Simulation summary

compound; symmetry; system; functional; remark; result; experiment
anatase titanium dioxide; I4_1/amd; -1% biaxial strain in the (110) plane; r2SCAN+rVV10; -; electron effective mass 0.60 m0; unstrained TiO2 (anatase, I41/amd): electron mass = 1 m_e (single crystal)
Al6Se7; P2_1/m; -; PET-OMAD-S (machine-learned potential); -; compression modulus 48 GPa; -
SiAl7; P4/mmm; -; PET-OMat-S (machine-learned potential); without LO-TO splitting; top zone-centre optical mode 319 cm^-1; -
Sr2ZrRuO6; I4/m; -; DFT-r2SCAN; -; average volume per atom 13.0 Å³ per atom; -
γ′-trinickel aluminide; -; at 16 GPa; DFT-PBEsol; -; magnetic moment 0.15 μB/atom; Ni3Al (L12, Pm-3m) at ambient pressure: saturation moment per atom = 0.0575 μB
AgLiTaNbO6; R3; +2% uniaxial strain along [0001]; DFT-r2SCAN; doubtful; electron effective mass 1.48 m0; -
NiMoP2; P63/mmc; +1.2% uniaxial strain along [0001]; DFT-PBE; -; "lattice constant a 3.337 Å; cell parameter along the c axis 11.30 Å; density ρ 6.598 g/cm^3; average nearest-neighbor distance 2.352 Å; minimum distance from P to its nearest neighbors 2.312 Å; longest P bond length in the first coordination shell 2.472 Å"; -
La2LuAlO6; C2/m; -0.8% uniaxial strain along [001]; DFT (LDA); -; calculated energy gap 3.76 eV; -
Cd3Sn5S8; Fmm2; -; LAK; doubtful: it includes the strain energy of another functional's geometry; ΔHf -0.37 eV/atom; -
Pb2HgH6; I4/mmm; -; DFT-PBEsol; -; DOS at EF 0.205 states/eV per atom; -
cadmium sulfide; P6_3/mmc; -; DFT-r2SCAN; -; energy difference ΔE with respect to the P63mc phase 131.1 meV atom⁻¹; -
AuCuSn2; Pnnm; -; WC; -; near-Fermi-level density of states (DOS, window half-width ≈ 0.2 eV) 0.325 states/eV per atom; -
roquesite (copper indium sulfide); -; +2% biaxial strain in the (001) plane; DFT-PBE; -; "energy difference ΔE with respect to the unstrained lattice 3.318 meV atom⁻¹; half-trace of the in-plane stress tensor (compression negative) 1.301 GPa"; -
CaIrSi3; I4mm; -; DFT-PBEsol; -; ΔHf -0.68 eV/atom; -
cubic strontium titanate; -; started as Pmmm; DFT-PBE; -; average volume per atom 12.3 Å³ per atom; volume = 11.85 Å³/atom (diffraction)
Ag2In; Cm; +2.4% biaxial strain in the (001) plane; DFT-r2SCAN; -; average volume per atom 19.5 Å³ per atom; -